{"formula": "Li2CdPb", "sg": "F-43m", "xc": "GGA-PBEsol", "atomic volume [Å³ per atom]": 20.2, "experimental value": "volume 19.97 Å³/atom (diffraction)"}
{"formula": "YbNi₂SiGe", "sg": "I4mm", "case": "under +2.25% shear between [100] and [001]", "xc": "PET-OMat-S (machine-learned potential)", "E_strained − E_unstrained [meV per atom]": 1.598, "shear stress component [GPa]": 1.472}
{"formula": "scandium niobate", "sg": "P2₁", "xc": "HSE", "theoretical direct band gap [eV]": 4.112, "experimental value": "ScNbO4 (monoclinic wolframite-type, P2/c): band gap 4.8 eV (powder, UV-vis diffuse reflectance)"}
{"formula": "RuCuBC", "sg": "Amm2", "xc": "LDA", "density of electronic states g(E) within roughly 0.2 eV on either side of the Fermi level [states/eV per atom]": 0.439, "Fermi-surface average of vF [10⁵ m/s]": 3.561}
{"formula": "ZrW₃Si₄", "sg": "Pmm2", "case": "-0.5% [010] uniaxial strain", "xc": "GGA-PBEsol", "atomic volume [Å³ per atom]": 15.3}
{"formula": "trigonal Te", "sg": "P3121", "case": "+1% biaxial strain in the (0001) plane", "xc": "HSE", "theoretical direct band gap [eV]": 0.717, "experimental value": "unstrained Te (P3221): band gap 0.33 eV"}
{"formula": "Li₄TeO₅", "sg": "P1̄", "case": "-1.5% equibiaxial strain in (010)", "xc": "PW91", "hole effective mass mh* harmonically averaged over directions [mₑ]": 2.075}
{"formula": "Fe3CoB4", "sg": "C222", "xc": "PET-OMat-S (machine-learned potential)", "bulk modulus [GPa]": 256}
{"formula": "zinc(II) selenide", "sg": "P4/nmm", "xc": "PET-MAD-S 1.6 (machine-learned potential)", "remark": "doubtful: it includes the strain energy of another functional's geometry", "ΔHf [eV atom⁻¹]": -0.68, "experimental value": "ZnSe (zincblende, F-43m): formation enthalpy -163.2 kJ/mol (300 K)"}
{"formula": "TiMo", "sg": "R-3m", "xc": "LAK", "density of electronic states g(E) within roughly 0.2 eV on either side of the Fermi level [states/eV per atom]": 1.068, "Fermi-surface average of vF [10⁵ m/s]": 4.276}
{"formula": "B₅N₂P₃", "sg": "Imm2", "case": "+3% equibiaxial strain in (010)", "xc": "HSE06@PBE", "theoretical band-gap energy [eV]": 1.61}
{"formula": "TmSmNi₁₇", "sg": "R3m", "xc": "GGA-PBE", "atomic volume [Å³ per atom]": 12.5}
{"formula": "Sc₅Al₂N₇", "sg": "C2/m", "xc": "SevenNet-l3i5 (machine-learned potential)", "ΔHf [eV atom⁻¹]": -1.66}
{"formula": "Co4NiSi10", "sg": "R-3m", "case": "-1.5% biaxial strain in the (10-10) plane", "xc": "GGA-PBE", "density of electronic states g(E) within roughly 0.4 eV on either side of the Fermi level [states/eV per atom]": 0.286, "E_strained − E_unstrained [meV per atom]": 5.585, "average in-plane normal stress (+ tensile, − compressive) [GPa]": -4.643}
{"formula": "WTaC₂", "sg": "P4/mmm", "case": "at the lattice parameters of NbTaC₂", "xc": "revPBE", "density of electronic states g(E) within roughly 0.2 eV on either side of the Fermi level [states/eV per atom]": 0.431, "Fermi-surface average of vF [10⁵ m/s]": 7.831}
{"formula": "Ga₆AsSb₅", "sg": "Cm", "xc": "PET-MAD-S 1.6 (machine-learned potential)", "ΘD (elastic) [K]": 260.2}